Calculations on titanium orthosilicate (space group Cmmm) with SevenNet-l3i5+D3(BJ) (machine-learned potential) yield an atomic volume of 9 A^3/atom.
Calculations on S (space group P3121) with GGA-PBE (remark: doubtful) yield an atomic volume of 32 A^3/atom. Measurements on S (Fddd) find a volume of 25.76 Å³/atom (298 K, diffraction).
Calculations on K2B2MnO6 (space group R-3m) with PBE+U yield an atomic volume of 12 A^3/atom.
With LAK, we obtain for Co3PtSi4 (space group R3) (ε_[0001] = +1%, uniaxial) a calculated bandgap energy of 0.0 eV.